Simulation summary

* K2O6BrCl (R3m), +3.6% uniaxial strain along [1-100]: DFT (PBEsol) electron effective mass m* 1.00 m_0
* hexagonal WSi2 (P6222), -4.5% biaxial strain in the (0001) plane: MACE-MPA-0+D3(BJ) (machine-learned potential) (remark: without LO-TO splitting) ω_max(Γ) 462 cm-1 [experiment: WSi2 (I4/mmm): highest zone-centre phonon 450 cm⁻¹ (film, Raman scattering)]
* SnGeO4 (Cmmm), -1.5% biaxial strain in the (010) plane: CHGNet 0.3.0 (machine-learned potential) E_strain 7.814 meV per atom, mean in-plane stress σ_∥ (positive = tensile) -7.953 GPa
* ZnSiN2 (P-6m2), at 3 GPa: r2SCAN+rVV10 V/N 11.3 Å³/atom
* ScGa2In3N6 (C2/m): mBJ electron effective mass m* 0.20 m_0
* ScGe2SbTe5 (P3m1): DFT-LDA V/N 27.2 Å³/atom
* ilmenite-type ZnGeO3, -1% biaxial strain in the (10-10) plane: HSE06@PBE computed smallest valence-to-conduction band gap at the same k-point 4.126 eV
* CrHfCN (R3m): SevenNet-l3i5 (machine-learned potential) (remark: not the ground state) bulk modulus B_0 235 GPa
* CuFeS2O8 (C2/m): DFT (PBE) D(E) averaged from about 0.4 eV below to about 0.4 eV above E_F 0.469 states/eV per atom, spin polarization near E_F -41.82 %, maximum site-projected spin moment 3.854 μ_B
* cubic CdF2: DFT (PBE) static relative permittivity 9.1 [experiment: static permittivity 8.33 (300 K, at 0.1-10 MHz)]
* GeBi3SbS7 (P3m1): optB88-vdW formation enthalpy -0.47 eV atom⁻¹
* ScRuFe2O6 (R3): PET-OMat-S (machine-learned potential) lowest Γ-point phonon frequency excluding acoustic modes (imaginary reported as negative) 172.2 cm-1
* Hf3AlC2 (P6_3/mmc), on the lattice of Ti3AlC2: DFT (PBEsol) D(E) averaged from about 0.4 eV below to about 0.4 eV above E_F 0.300 states/eV per atom, G_Hill 179.8 GPa, Hill-averaged Young's modulus 455.7 GPa, second-order elastic constant C11 562.4 GPa, second-order elastic constant C12 213.1 GPa, second-order elastic constant C13 217.1 GPa
* Bi2Sb2S3Te3 (Cm), -1% biaxial strain in the (010) plane: PBE+D3(BJ) distance from Sb to its farthest first-shell neighbor 2.727 Å, perpendicular strain ε_⊥ along the (010) normal 0.637 %
* CuVS2 (P-3m1): DFT (PBE) (remark: not the ground state) V/N 15.3 Å³/atom
* cubic SrTiO3, +0.75% biaxial strain in the (001) plane: AM05 electron effective mass m* 0.55 m_0 [experiment: SrTiO3 (Pm-3m): electron mass 1.5 mₑ (a cyclotron mass, at a low temperature, by quantum oscillations, on electron-doped single crystals)]
* MoSSe, nanosheet: DFT (PBEsol) formation enthalpy -0.84 eV atom⁻¹
* YAsGa4Al2N8 (I-4m2): PET-OMat-S (machine-learned potential) (remark: without LO-TO splitting) ω_max(Γ) 688 cm-1
* Ba3HfTi2O9 (Amm2), +1.2% uniaxial strain along [001]: r2SCAN meta-GGA distance from Ti to its farthest first-shell neighbor 1.976 Å, mean ε_trans -0.198 %
* In3Al2As2Sb3 (Imm2): PW91 computed bandgap energy 0.00 eV
* KNa2CuO2 (I4mm): DFT (PBEsol) V/N 16.8 Å³/atom
* InAuP2 (P-4m2), on the lattice of InGaP2: DFT (PBE) (remark: without LO-TO splitting) ω_max(Γ) 293 cm-1
* MnCoSeTe (P3m1): DFT (PBE) (remark: doubtful) magnetic moment per atom 0.74 μB per atom
* SiGe (Cm), +3% biaxial strain in the (001) plane: DFT (PBE) distance from Si to its farthest first-shell neighbor 2.496 Å, perpendicular strain ε_⊥ along the (001) normal -1.095 %
* PdTa2S4Se2, nanosheet: r2SCAN meta-GGA work function φ 5.55 eV
* MgTiO3 (P4mm): DFT (PBE) (remark: doubtful) harmonic average of the effective mass of holes over crystal directions 1.408 m_0
* CeOS (F-43m): CHGNet 0.3.0 (machine-learned potential) (remark: without LO-TO splitting) ω_max(Γ) 273 cm-1
* MnCoNi2 (Pmmm): DFT (PBEsol) formation enthalpy 0.01 eV atom⁻¹
* Mg3CTe (Pm-3m), +2.4% biaxial strain in the (001) plane, other dimensions held: SevenNet-l3i5 (machine-learned potential) E_strain 11.19 meV per atom, mean in-plane stress σ_∥ (positive = tensile) 3.912 GPa
* Cu2Se (Pn-3m): r2SCAN meta-GGA computed smallest valence-to-conduction band gap at the same k-point 1.919 eV [experiment: Cu2Se (fluorite, Fm-3m): band gap 1.2 eV (300 K, direct, uncertain)]
* HfZrSnS6 (P3m1): DFT (PBE) V/N 21.8 Å³/atom
* Na3LiGe4 (Pnma): DFT (PBEsol) ρ 3.281 g cm⁻³, average nearest-neighbor distance ⟨d_NN⟩ 2.771 Å, a-axis length 7.130 Å, unit cell dimension b 9.351 Å, unit-cell parameter c 11.13 Å, d_avg (Na site to first-shell neighbours) 3.491 Å